First-principles data

Ga3Co4V (Cmcm)
functional: r2SCAN
mean density of states in a window of roughly ±0.4 eV centred on EF: 0.485 states/eV per atom
spin polarization near the Fermi level: 42.83 %
maximum atom-resolved spin moment: 0.771 μB

InPdSr (P-62m)
functional: r2SCAN
calculated energy band gap: 0.00 eV

SnAl2I6 (R3)
functional: r²SCAN+D3(BJ)
remark: doubtful
electron effective mass: 1.47 mₑ

C4HN5 (P21/c), +0.5% [100] uniaxial strain
functional: GW (G₀W₀@PBEsol)
calculated energy band gap: 6.61 eV

Cu2La2O5 (Pbam)
functional: r2SCAN
mean atomic volume: 12.4 Å^3/atom
experiment: volume = 12.52 Å³/atom (296 K, diffraction)

TaHfGe (I4/mmm)
functional: LDA
mean density of states in a window of roughly ±0.2 eV centred on EF: 0.475 states/eV per atom

ordered Sc0.5In0.5N (P3m1), -2.4% [0001] uniaxial strain
functional: r2SCAN
electron effective mass: 0.21 mₑ

PdNiIn2Bi (P3m1)
functional: WC
remark: doubtful: it includes the strain energy of another functional's geometry
E_form: -0.17 eV per atom

Sr2Co2In (Immm), spins ferromagnetic
functional: r2SCAN
mean density of states in a window of roughly ±0.4 eV centred on EF: 0.602 states/eV per atom
spin polarization near the Fermi level: -26.45 %
maximum atom-resolved spin moment: 1.925 μB

ScY3La2Se9 (P3m1)
functional: SevenNet-0+D3(BJ) (machine-learned potential)
Hill-averaged shear modulus GH: 14.18 GPa
VRH-averaged elastic modulus E: 39.02 GPa
C11: 84.51 GPa
C12: 62.09 GPa
C13: 52.54 GPa
C33: 46.55 GPa

Cu8RuCoPt4 (P2/m)
functional: PBEsol
mean distance d_avg of the 12 nearest atoms from the Ru site: 2.603 Å

AlFe5Ti6 (Immm), P = 8 GPa
functional: EAM (force field)
mean atomic volume: 13.7 Å^3/atom